We ran r2SCAN meta-GGA on the neutral Si vacancy (V_Si) in α-thorium disilicide (30-atom cell, Th-rich) and found that its formation energy is -0.77 eV.

When a nanosheet of In3Se2S (Cm) (2 layers) is calculated with PBE+D3(BJ), the mean distance to the nearest neighbour is 2.594 Å, the height between the outermost atoms is 13.73 Å and the mean spacing of the layers is 8.273 Å.

When HfZrN2 (C2/m) is calculated with GGA-PBE, the formation energy is -1.66 eV/atom.

When a nanosheet of ZrSn2S6 (C2/m) (2 layers) is calculated with PET-OMat-S+D3(BJ) (machine-learned potential), the cleavage energy is 0.35 J/m2.

We ran GGA-PBEsol on a Te dopant on a Cl site (Te_Cl) (next to 1 Ag and 3 Li) in LiAgCl2 (R3m) (1 in 14) and found that its net spin moment of the cell is 0.999 μB and its largest spin moment on one atom is 0.344 μB.

When BaHfCCl (R3m) is calculated with GGA-PBE, the density of states within about 0.4 eV of the Fermi level is 0.353 states/eV per atom.

When AuCu3-type LaTl3 is calculated with GGA-PBE (remark: doubtful: it includes the strain energy of another functional's geometry), the formation energy is -0.32 eV/atom. Experimentally, it has a formation enthalpy of -181 kJ/mol, or -0.468 eV/atom (AuCu3 type, 298 K, calorimetry).

When Na4SeSO8 (F222) is calculated with HSE06@PBE, the computed widest gap near the Fermi level is 5.944 eV and the computed gap between filled and empty levels is 5.944 eV.

When the Cs2BrI (1 1 0) surface (P4/mmm) (6.2 Å film) is calculated with HSE06@PBE, the electron affinity is 1.27 eV.

We ran r2SCAN meta-GGA on a neutral O interstitial defect (O_i) in WMo7N8 (Cm) (32-atom cell, from the pure elements) and found that its formation energy is 1.17 eV.

We ran r2SCAN+D3(BJ) on the zinc oxide (1 0 0) surface (P4_2/mnm) (8.3 Å film) and found that its electron affinity is 4.15 eV. As measured, ZnO (P63mc) has an electron affinity of 4.35 eV (approximate).

We ran GGA-PBEsol on the dicalcium nitride (11-20) surface (R-3m) (3.6 Å film) and found that its density of states within about 0.2 eV of the Fermi level is 0.396 states/eV per atom.

We ran GGA-PBEsol on Sb4Sn3Ge5 (P2) and found that its formation energy is 0.13 eV/atom.

When mitrofanovite Pt3Te4 (R-3m) is calculated with GGA-PBEsol, the density of states within about 0.4 eV of the Fermi level is 0.349 states/eV per atom.

We ran GGA-PBE on the TiW2 (11-20) surface (P-3m1) (6.7 Å film) and found that its work function is 4.73 eV.

When the (110) surface of Hf2Ta3C5 (I4/mmm) (9.1 Å film) is calculated with GGA-PBE, the work function is 3.53 eV.

When Mg substituting for Sn in Si2GeSn (R3m) (1 in 7) is calculated with GGA-PBE, the density of states within about 0.4 eV of the Fermi level is 0.159 states/eV per atom.

We ran DFT-LDA on neutral P on the As site (P_As) (site 2 of 2) in In5P2As2Sb (Cm) (30-atom cell, from the pure elements) and found that its formation energy is 0.01 eV.

We ran MACE-MPA-0 (machine-learned potential) on Mg3Zn3GaAl3O12 (Cm) and found that its volume is 11.0 Å³/atom.

When the ThBiSe (1 0 1) surface (P4/nmm) (11.6 Å film) is calculated with r2SCAN+rVV10, the computed band gap is 0.00 eV.

When the tungsten mononitride (10-10) surface (P6_3mc) (7.6 Å film) is calculated with GGA-PBEsol, the computed band gap is 0.00 eV.

We ran PW91 on Ba2SrZr2SnO9 (Cmmm) (remark: doubtful: it includes the strain energy of another functional's geometry) and found that its formation energy is -3.03 eV/atom.

We ran GGA-PBEsol on the In3Al2P5 (11-20) surface (R3m) (4.0 Å film) and found that its computed band gap is 1.89 eV. As measured, In3Al2P5 (alloy, P63mc) has a band gap of 2.23 eV (nanostructure, 300 K, photoluminescence).

When the silver (10-11) surface (R-3m) (9.8 Å film) is calculated with SCC-DFTB (tight binding), the density of states within about 0.2 eV of the Fermi level is 0.337 states/eV per atom.